With HSE, we obtain for LuGe (space group Cmcm) a calculated energy gap of 0.0 eV. Calculations on SnPbTe2 (space group P-3m1) (3 + 3 superlattice) with r²SCAN yield a N(E) within ~0.4 eV of EF of 0.144 states/eV per atom. Calculations on a freestanding sheet of ZrSeHI with vdW-DF-cx (remark: doubtful) yield a CBM depth below vacuum of 2.7 eV. Calculations on Cr2As (space group Fm-3m) with r²SCAN (remark: not the ground state; doubtful) yield an E_form of 0.1 eV per atom. With r²SCAN, we obtain for Ti2ON (space group P4/mmm) an E_form of -2.3 eV per atom. With GGA-PBEsol, we obtain for InGaV2O8 (space group P-1) (2 + 2 superlattice) (remark: doubtful) a direction-averaged hole mass mh (harmonic mean) of 5.614 m0. In experiments on USbTe (P4/nmm), the band gap is 0 eV (a metal, no gap). Calculations on USbTe (space group P4/nmm) with HSE yield a calculated energy gap of 0.0 eV. With GGA-PBEsol, we obtain for beta-CuCNS (space group R3m) an electron band mass of 1.32 m0. With r²SCAN, we obtain for Hf6PtPd (space group Pm-3) a calculated energy gap of 0.0 eV. Calculations on IrFe2Co2Ni (space group P2_1) (2 + 2 superlattice) with PET-OMat-S (machine-learned potential) yield an atomic volume of 12 Å³ per atom. Calculations on FeCoNi2 (space group P4/mmm) with EAM (force field) yield a G_Hill of 63.65 GPa, a modulus of elasticity (Hill average) of 168.7 GPa, an elastic constant C11 of 197.3 GPa, an elastic constant C12 of 144.7 GPa, an elastic constant C13 of 141.2 GPa and an elastic constant C33 of 197.1 GPa. Calculations on a freestanding sheet of Sb2SSe2 (two layers, parallel, Se over S) with optB88-vdW yield a CBM depth below vacuum of 5.1 eV. Calculations on GdNiSn (space group P63/mmc) with PET-OMat-S (machine-learned potential) yield an E_form of -0.6 eV per atom. With GGA-PBEsol, we obtain for HfFeIr2Co2Ga2 (space group P-4m2) a net spin moment of 0.5 μB/atom. With PET-OMAD-S (machine-learned potential), we obtain for HfTiAs (space group Cmm2) (2 + 2 superlattice) an E_form of -0.8 eV per atom. Calculations on AgCuCdSnSe2S2 (space group C2) (1 + 1 superlattice) with MACE-MPA-0 (machine-learned potential) yield a compression modulus of 48 GPa.